Simulation summary

With r2SCAN+U, we obtain for NbCoF$_{6}$ (No. 2) a V/N of 13.8 Å3/atom.
With r2SCAN, we obtain for Ta$_{5}$Ag$_{3}$S$_{12}$ (No. 8) a V/N of 20.8 Å3/atom.
Calculations on InScBa$_{2}$S$_{5}$ (No. 36) with PBE yield a V/N of 26.3 Å3/atom.
Calculations on NiZnS$_{2}$ (No. 7) with r2SCAN yield a V/N of 18.5 Å3/atom.
As measured, Pd3Zr (P63/mmc) has a volume of 15.74 Å³/atom (diffraction). Calculations on Ni3Ti-type Pd$_{3}$Zr with r2SCAN yield a V/N of 16.0 Å3/atom.
Calculations on AlBeMnO₄ (Pnma) with r2SCAN+U yield a V/N of 8.8 Å3/atom.
Calculations on GaAlP2 (P63mc) with r2SCANh yield a V/N of 20.4 Å3/atom.
Calculations on Fe$_{2}$Mn$_{6}$ScGe$_{4}$ (No. 65) with r2SCAN yield a V/N of 15.2 Å3/atom.
Calculations on Sc$_{2}$HgLi$_{2}$Te$_{5}$ (No. 156) with r2SCAN+rVV10 yield a V/N of 27.4 Å3/atom.
Calculations on NiReB (No. 62) (no spin) with r2SCAN yield a V/N of 9.9 Å3/atom.
With rev-vdW-DF2, we obtain for CsAs$_{4}$O$_{6}$F (No. 1) a V/N of 18.9 Å3/atom.
With r2SCAN, we obtain for MnPtC$_{2}$N$_{2}$ (No. 63) a V/N of 12.2 Å3/atom.
Calculations on orthorhombic Cs$_2$ZnBrCl$_3$ (Pnma) with HSEsol yield a V/N of 33.6 Å3/atom.
With HSE06, we obtain for Cr$_{2}$BeS$_{4}$ (No. 62) a V/N of 16.5 Å3/atom.
With r2SCAN, we obtain for CsBiTa2O7 (Pmm2) a V/N of 16.0 Å3/atom.
Calculations on MoVHf (No. 74) with PBE yield a V/N of 17.2 Å3/atom.
As measured, NiCrO4 (Cmcm) has a volume of 11.51 Å³/atom (diffraction). With HSE06, we obtain for nickel chromate (No. 63) a V/N of 11.7 Å3/atom.
Measurements on TbOs2Si2 (I4/mmm) find a volume of 16.44 Å³/atom (diffraction). With PBE, we obtain for TbOs2Si2 (I4/mmm) a V/N of 16.9 Å3/atom.
Calculations on Nb$_{2}$BN (No. 63) with r2SCAN yield a V/N of 11.0 Å3/atom.
Calculations on AgCs$_{3}$S$_{2}$ (No. 167) with r2SCAN+rVV10 yield a V/N of 39.6 Å3/atom.
With r2SCAN, we obtain for NaYbLuF6 (P3) a V/N of 12.1 Å3/atom.
With PBE, we obtain for NiLaSb (No. 194) a V/N of 24.0 Å3/atom.
With r2SCAN+rVV10, we obtain for Ga$_{3}$CsAs$_{2}$Se$_{2}$ (No. 119) a V/N of 25.9 Å3/atom.
Calculations on RuCu$_{3}$La$_{4}$O$_{12}$ (No. 2) with r2SCAN yield a V/N of 12.1 Å3/atom.